A (110) slab of CoCuAl (F-43m) (3.9 Å film) was studied in r2SCAN meta-GGA, where its magnetization M equals 0.47 μ_B/atom. Within DFT (PBEsol), a (10-11) slab of Fe2O3 (R-3c) (7.8 Å film) is found to have a magnetization M of 0.79 μ_B/atom. Within MS2, TiTaO4 (Cmmm) is found to have a magnetization M of 0.11 μ_B/atom. FeRu3Zn2Ge2 (I4mm) was studied in DFT-LDA, where its magnetization M equals 0.28 μ_B/atom. Within DFT-LDA, GdGa3O6 (R3) is found to have a magnetization M of 0.70 μ_B/atom. Within DFT (PBEsol), a (100) slab of TaMnGe4 (C2/m) (16.5 Å film) is found to have a magnetization M of 0.26 μ_B/atom. Within DFT (PBE), a (100) film of MnFeGe4 (about 9 Å thick, with Sn for the outermost Ge) is found to have a magnetization M of 0.64 μ_B/atom. Within DFT (PBE), the (11-20) surface of CoCu (P-6m2) (8.6 Å film) is found to have a magnetization M of 0.81 μ_B/atom. CoCuAl2 (P4/mmm) was studied in DFT (PBEsol), where its magnetization M equals 0.08 μ_B/atom. Within AM05, a (001) slab of Mo4GaS8 (F-43m) (14.5 Å film) is found to have a magnetization M of 0.00 μ_B/atom. Within DFT (PBEsol), a (001) slab of Co (Fm-3m) (8.7 Å film) is found to have a magnetization M of 1.71 μ_B/atom. Within DFT-LDA, the (10-10) surface of MnPdTe2 (P-3m1) (3.6 Å film) is found to have a magnetization M of 0.97 μ_B/atom. AgCoGaO3 (Pmn21) was studied in PBE+rVV10L, where its magnetization M equals 0.51 μ_B/atom. The (101) surface of CsFe2As2 (I4/mmm) (3.6 Å film) was studied in DFT (PBE), where its magnetization M equals 0.87 μ_B/atom. FeCoNi (I4mm) was studied in BLYP, where its magnetization M equals 1.59 μ_B/atom. Experiment gives Fe0.3333Co0.3333Ni0.3333 (alloy, Fm-3m) a saturation moment per atom of 1.7 μB (5 K, SQUID magnetometry). A (100) slab of TiNbO4 (I-4m2) (5.9 Å film) was studied in DFT (PBEsol), where its magnetization M equals 0.00 μ_B/atom. A (100) slab of VCo3 (I4/mmm) (6.9 Å film) was studied in DFT-LDA (remark: doubtful), where its magnetization M equals 0.42 μ_B/atom. Within DFT-LDA, a (110) slab of NiCu (Pm-3m) (7.9 Å film) is found to have a magnetization M of 0.16 μ_B/atom. A (110) slab of MnZnPd2 (Pmmm) (9.0 Å film) was studied in RPBE, where its magnetization M equals 1.11 μ_B/atom. Within r2SCAN meta-GGA, VSe2 (P-3m1) (remark: not the ground state) is found to have a magnetization M of 0.34 μ_B/atom. The (111) surface of L12 MnNi3 (Pm-3m) (8.1 Å film) was studied in DFT (PBEsol), where its magnetization M equals 1.26 μ_B/atom. A (100) slab of CaMnSn (P4/nmm) (8.9 Å film) was studied in DFT (PBEsol) (remark: not the ground state), where its magnetization M equals 1.15 μ_B/atom. Within r2SCAN meta-GGA, a slab model of the (010) surface of CrMnAs2 (about 12 Å thick (on the ordered crystal's own axes), with Fe for the outermost Cr) is found to have a magnetization M of 1.19 μ_B/atom. Within r2SCAN meta-GGA, CeAgZnAs2 (P3m1) is found to have a magnetization M of 0.20 μ_B/atom. Within LDA (VWN), MnFeO2 (I41/amd) is found to have a magnetization M of 2.10 μ_B/atom. A (110) slab of MnZn (Pm-3m) (12.7 Å film) was studied in WC (remark: not the ground state), where its magnetization M equals 1.56 μ_B/atom. Within DFT (PBEsol), PrYH6 (P4/mmm) is found to have a magnetization M of 0.26 μ_B/atom. The (111) surface of L12 Fe3Ni (Pm-3m) (6.0 Å film) was studied in DFT (PBE), where its magnetization M equals 2.16 μ_B/atom. MnZn3 (P63/mmc) was studied in AM05, where its magnetization M equals 0.79 μ_B/atom. Within DFT (PBE), a (110) slab of FeCo3B2 (Fmm2) (5.5 Å film) is found to have a magnetization M of 0.96 μ_B/atom. Ir5CoAl6 (Cmmm) was studied in DFT-LDA, where its magnetization M equals 0.01 μ_B/atom. Within AM05, a (001) slab of CoPt (Pmma) (4.6 Å film) is found to have a magnetization M of 1.27 μ_B/atom.